{"compound": "Cl7TeV3", "space_group": "#156", "method": "r2SCAN+U+rVV10", "nearest-neighbour bond length d(V–Cl) [Å]": 2.39, "nearest-neighbour bond length d(V–Te) [Å]": 2.69}
{"compound": "lanthanum silver telluride LaAgTe2", "space_group": "#14", "method": "DFT-HSE06", "computed direct band gap [eV]": 1.27, "computed band gap in the presence of spin-orbit coupling [eV]": 1.04, "computed smallest same-k valence-to-conduction gap with SOC [eV]": 1.04}
{"compound": "lead indium sulfide PbIn2S4", "space_group": "#62", "method": "DFT-HSE06", "computed band-gap energy [eV]": 2.1}
{"compound": "strontium silver arsenide Sr3Ag2As4", "space_group": "#12", "method": "r2SCAN+rVV10", "remark": "metallic, and in good metals electrons carry most of the heat", "B/G": 2.14, "longitudinal elastic wave velocity (vl) [km/s]": 3.85, "shear sound velocity [km/s]": 2.07, "mean acoustic wave velocity [km/s]": 2.31, "Debye temp. [K]": 235, "κ_min [W/(m·K)]": 0.52}
{"compound": "scandium vanadium gallium carbide Sc2VGaC", "space_group": "#123", "method": "DFT-r2SCAN", "bare conduction-electron plasma energy Ep [eV]": 2.30, "lowest unscreened intraband plasma energy over electric-field directions [eV]": 2.16, "energy of the lowest plasmon mode [eV]": 15.29, "percentage of solar radiation absorbed by an opaque slab [%]": 51, "daylight transmittance of a 10 nm film [%]": 23, "spectral extent of optical hyperbolicity [eV]": 0.00}
{"compound": "La2RhPt4Ga3", "space_group": "P-4m2", "method": "DFT-r2SCAN", "nearest-neighbour bond length d(Pt–Ga) [Å]": 2.49, "nearest-neighbour bond length d(Rh–Pt) [Å]": 2.67, "nearest-neighbour bond length d(La–Pt) [Å]": 3.10}
{"compound": "Sm3NiSi2", "space_group": "Pnma", "method": "DFT-r2SCAN", "total mag. moment w/o 4f contribution [μB per formula unit]": 0.95, "non-4f contribution to the magnetisation [T]": 0.079, "Fermi-level spin polarization in percent (4f moments excluded)": 43}
{"compound": "Ni-Rh-Ga compound Ni6RhGa", "space_group": "#12", "method": "DFT-r2SCAN", "mean atomic volume [Å³/atom]": 11}
{"compound": "Ti-Ni-Al compound TiNi6Al5", "space_group": "#71", "method": "DFT-r2SCAN", "density of states at the Fermi level [per eV per atom]": 0.48}
{"compound": "potassium tritelluride", "space_group": "#62", "method": "DFT-HSE06", "computed direct band gap [eV]": 1.52, "computed band gap in the presence of spin-orbit coupling [eV]": 1.23, "computed smallest same-k valence-to-conduction gap with SOC [eV]": 1.41}
{"compound": "lithium tin oxide Li4Sn3O8", "space_group": "#166", "method": "DFT-r2SCAN", "energy above hull (E_hull) [meV per atom]": 56, "cohesive energy [eV per atom]": 4.55, "ρ_calc [g cm⁻³]": 5.00, "heat of formation with spin-orbit effects included [eV per atom]": -1.962}
{"compound": "Ca2CrO3(PO4)", "space_group": "Cm", "method": "r2SCAN+U", "energy above hull (E_hull) [meV per atom]": 98, "ρ_calc [g cm⁻³]": 3.01}
{"compound": "Ag3SSe3V", "space_group": "#160", "method": "r2SCAN+rVV10", "pressure coefficient of the band gap dE_g/dP [meV/GPa]": 29.2, "computed volumetric deformation potential of the energy gap [eV]": -0.71, "computed volume deformation potential of the minimum direct band gap [eV]": -1.57, "bulk modulus under hydrostatic loading [GPa]": 24.4}
{"compound": "Ba2Pd6SiAs", "space_group": "R-3m", "method": "DFT-r2SCAN", "average Bader volume of Ba [Å³]": 26.0, "average Bader volume of Pd [Å³]": 21.6, "average Bader volume of Si [Å³]": 13.5, "average Bader volume of As [Å³]": 18.3}
{"compound": "iridium sulfide IrS4", "space_group": "#14", "method": "r2SCAN+rVV10", "imaginary part of the interband dielectric function at 0.5 eV": 21, "imaginary part of the interband dielectric function at 0.75 eV": 18, "imaginary part of the interband dielectric function at 1 eV": 7.5, "imaginary part of the interband dielectric function at 1.25 eV": 4.0, "imaginary part of the interband dielectric function at 1.5 eV": 3.6, "imaginary part of the interband dielectric function at 2 eV": 5.0}
{"compound": "Mn2SeTe3", "space_group": "#6", "method": "r2SCAN+rVV10", "remark": "metallic, and in good metals electrons carry most of the heat", "B/G": 2.39, "longitudinal elastic wave velocity (vl) [km/s]": 2.99, "shear sound velocity [km/s]": 1.55, "mean acoustic wave velocity [km/s]": 1.73, "Debye temp. [K]": 177, "κ_min [W/(m·K)]": 0.40}
{"compound": "Cl6Ge2RbTl", "space_group": "#15", "method": "r2SCAN+rVV10", "energy above hull (E_hull) [meV per atom]": 41, "cohesive energy [eV per atom]": 3.21, "ρ_calc [g cm⁻³]": 3.57, "heat of formation with spin-orbit effects included [eV per atom]": -1.273}
{"compound": "neptunium beryllium phosphide NpBeP", "space_group": "#194", "method": "DFT-r2SCAN", "number of electrons in occupied 6d states per Np atom": 2.5, "EF-referenced center of mass of the occupied Np 6d partial DOS [eV]": -2.98, "number of electrons in occupied 5f states per Np atom": 4.1, "EF-referenced center of mass of the occupied Np 5f partial DOS [eV]": -0.90, "number of electrons in occupied 3p states per P atom": 3.4, "EF-referenced center of mass of the occupied P 3p partial DOS [eV]": -4.40}
{"compound": "C4H6AgN3", "space_group": "#33", "method": "r2SCAN+rVV10", "nearest-neighbour bond length d(C–H) [Å]": 1.08, "nearest-neighbour bond length d(C–N) [Å]": 1.32, "nearest-neighbour bond length d(Ag–N) [Å]": 2.12}
{"compound": "barium platinum boride Ba3Pt7B2", "space_group": "#166", "method": "DFT-r2SCAN", "reflectivity at 450 nm [%]": 46, "reflectivity at 550 nm [%]": 46, "reflectivity at 633 nm [%]": 52, "reflectivity at 650 nm [%]": 54}
{"compound": "epsilon-niobium nitride", "space_group": "#194", "method": "DFT-r2SCAN", "mean atomic volume [Å³/atom]": 11, "experimental value": "NbN (Fm-3m): volume 10.47 Å³/atom (diffraction)"}
{"compound": "WCl6", "space_group": "R-3", "method": "r2SCAN+rVV10", "splitting of the top two valence bands [eV]": 0.01}
{"compound": "tantalum cobalt indium antimonide Ta2Co2InSb", "space_group": "#122", "method": "DFT-HSE06", "computed direct band gap [eV]": 1.18, "computed band gap in the presence of spin-orbit coupling [eV]": 1.11, "computed smallest same-k valence-to-conduction gap with SOC [eV]": 1.11}
{"compound": "La2Pd4GaGe3", "space_group": "P-4m2", "method": "DFT-r2SCAN", "number of electrons in occupied 4p states per Ge atom": 2.8, "EF-referenced center of mass of the occupied Ge 4p partial DOS [eV]": -3.03}
{"compound": "KSe2Br4", "space_group": "P1", "method": "DFT-HSE06", "computed band-gap energy [eV]": 2.6}
{"compound": "barium magnesium bismuth antimonide BaMg2BiSb", "space_group": "#156", "method": "r2SCAN+rVV10", "formation enthalpy [eV per atom]": -0.9}
{"compound": "C14H18O3", "space_group": "#1", "method": "r2SCAN+rVV10 shifted to the HSE06 gap", "n (λ = 589 nm, E at 50° to c)": 1.66, "refractive index at 589 nm for light polarized at 52° to b": 1.68, "n (λ = 589 nm, E at 41° to c)": 1.78}
{"compound": "As2KRbS4", "space_group": "#5", "method": "DFT-HSE06", "computed direct band gap [eV]": 2.71, "computed band gap in the presence of spin-orbit coupling [eV]": 2.62}
{"compound": "thallium beryllium bromide Tl2BeBr4", "space_group": "#11", "method": "r2SCAN+rVV10", "splitting of the top two valence bands [eV]": 0.03}
{"compound": "BIn2NZr4", "space_group": "#164", "method": "DFT-r2SCAN", "resistivity–mean free path product along the worst axis [×10⁻¹⁶ Ω m²]": 51.0}
{"compound": "Au-Zn compound AuZn2", "space_group": "#63", "method": "DFT-r2SCAN", "formation enthalpy [eV per atom]": -0.2}
{"compound": "AuCu3-type Sn3Th", "method": "DFT-r2SCAN", "mean Bader effective charge QB of Th [e]": 1.54, "mean Bader effective charge QB of Sn [e]": -0.51}